First-principles data

1. B20 ruthenium monosilicide, +1.5% biaxial strain in the (001) plane, other dimensions held: DFT (PBEsol) (remark: without LO-TO splitting) top zone-centre optical mode 432 cm⁻¹
2. TaP (tantalum phosphide) (P-6m2), on the lattice of MoP: MACE-MPA-0 (machine-learned potential) (remark: without LO-TO splitting) top zone-centre optical mode 338 cm⁻¹; vs expt.: unstrained TaP (non-centrosymmetric body-centred tetragonal (NbAs type), I41md): highest zone-centre phonon = 410.9 cm⁻¹ (single crystal, 300 K, polarized micro-Raman)
3. VMoTe2 (P-3m1): MACE-MPA-0 (machine-learned potential) (remark: without LO-TO splitting) top zone-centre optical mode 162 cm⁻¹
4. ordered Zn₀.₅Cd₀.₅S (P4/mmm): DFT (PBE) (remark: without LO-TO splitting) top zone-centre optical mode 274 cm⁻¹
5. 2H-lead iodide, -3.6% biaxial strain in the (0001) plane: PBE+D3(BJ) (remark: without LO-TO splitting) top zone-centre optical mode 121 cm⁻¹; vs expt.: PbI2 (P-3m1): highest zone-centre phonon = 93.97 cm⁻¹ (film, Raman spectroscopy)
6. Mn5Pt2Pd3 (P2/m): SevenNet-0 (machine-learned potential) (remark: without LO-TO splitting) top zone-centre optical mode 218 cm⁻¹
7. SSeZr, two-dimensional crystal: DFT (PBEsol) (remark: without LO-TO splitting) top zone-centre optical mode 320 cm⁻¹
8. TaNbSe5 (P2/m): SevenNet-l3i5 (machine-learned potential) (remark: without LO-TO splitting) top zone-centre optical mode 258 cm⁻¹
9. AlNaSi (P4/nmm), +2.25% biaxial strain in the (001) plane: DFT (PBEsol) (remark: without LO-TO splitting) top zone-centre optical mode 381 cm⁻¹
10. C₂Lu₂O₇ (C2/m): SevenNet-l3i5 (machine-learned potential) (remark: without LO-TO splitting) top zone-centre optical mode 1111 cm⁻¹
11. SrSe (strontium selenide) (Fm-3m), on the lattice of SrS: PBE+D3(BJ) (remark: without LO-TO splitting) top zone-centre optical mode 170 cm⁻¹; vs expt.: unstrained SrSe (Fm-3m): zone-centre TO phonon = 141 cm⁻¹
12. C₅Si₄Ti (R3m): PET-OMat-S (machine-learned potential) (remark: without LO-TO splitting) top zone-centre optical mode 876 cm⁻¹
13. PdRuSi₂Zr (I-4m2): PET-OMat-S (machine-learned potential) (remark: without LO-TO splitting) top zone-centre optical mode 529 cm⁻¹
14. Tl6ClBr5 (C2/m): SevenNet-l3i5 (machine-learned potential) (remark: without LO-TO splitting) top zone-centre optical mode 84 cm⁻¹
15. GeMg₂O₆Sn (R3), at 2 GPa: rigid-ion Morse (force field) (remark: without LO-TO splitting) top zone-centre optical mode 815 cm⁻¹
16. IrCoNiSi6 (P3m1): MACE-MPA-0 (machine-learned potential) (remark: without LO-TO splitting) top zone-centre optical mode 360 cm⁻¹
17. C₄ScTi₃ (Cmmm): GFN1-xTB (tight binding) (remark: without LO-TO splitting) top zone-centre optical mode 596 cm⁻¹
18. Si3Ge5 (P-43m), -0.5% biaxial strain in the (001) plane: DFT (PBE) (remark: without LO-TO splitting) top zone-centre optical mode 396 cm⁻¹
19. Tl₃AsSe₃ (thallium arsenic selenide) (R3m), +2% biaxial strain in the (10-10) plane: DFT (PBE) (remark: without LO-TO splitting) top zone-centre optical mode 231 cm⁻¹
20. filled skutterudite CeP₁₂Ru₄, at 8 GPa: DFT-LDA (remark: without LO-TO splitting) top zone-centre optical mode 459 cm⁻¹
21. In2GaAsSb2 (Imm2): r2SCAN meta-GGA (remark: without LO-TO splitting) top zone-centre optical mode 223 cm⁻¹
22. HgPbSe₂, two-dimensional crystal, +1.5% biaxial strain in its plane: PBEsol+D3 (remark: without LO-TO splitting) top zone-centre optical mode 182 cm⁻¹
23. ordered Hf₀.₇₅Zr₀.₂₅O₂ (P-42m): DFT (PBEsol) (remark: without LO-TO splitting) top zone-centre optical mode 711 cm⁻¹
24. rock-salt titanium nitride (Fm-3m), +1% uniaxial strain along [001]: DFT (PBEsol) (remark: without LO-TO splitting) top zone-centre optical mode 540 cm⁻¹
25. CeCo₂GeSn (I4mm): PET-OMat-S (machine-learned potential) (remark: without LO-TO splitting) top zone-centre optical mode 280 cm⁻¹
26. fluorite-type PtGa2 (Fm-3m), +1.6% biaxial strain in the (001) plane, other dimensions held: r2SCAN meta-GGA (remark: without LO-TO splitting) top zone-centre optical mode 159 cm⁻¹
27. InTe (indium monotelluride) (R3m), on the lattice of InSe: PBE+D3(BJ) (remark: without LO-TO splitting) top zone-centre optical mode 237 cm⁻¹
28. SiO₂ (silica) (Fddd), +1% biaxial strain in the (001) plane: DFT (PBEsol) (remark: without LO-TO splitting) top zone-centre optical mode 1225 cm⁻¹; vs expt.: unstrained SiO2 (rutile (stishovite), P42/mnm): highest zone-centre phonon = 967 cm⁻¹ (Raman scattering)
29. Al2PSb (R3m), at 8 GPa: r2SCAN meta-GGA (remark: without LO-TO splitting) top zone-centre optical mode 470 cm⁻¹
30. B2 CoGa (Pm-3m), -3.6% uniaxial strain along [110]: AM05 (remark: without LO-TO splitting) top zone-centre optical mode 261 cm⁻¹
31. CaPd₅ (P6/mmm), on the lattice of SrPd5: PET-OMAD-S (machine-learned potential) (remark: without LO-TO splitting) top zone-centre optical mode 253 cm⁻¹
32. FeAs (iron arsenide) (P6₃/mmc), on the lattice of FeSb: MACE-MPA-0 (machine-learned potential) (remark: without LO-TO splitting) top zone-centre optical mode 168 cm⁻¹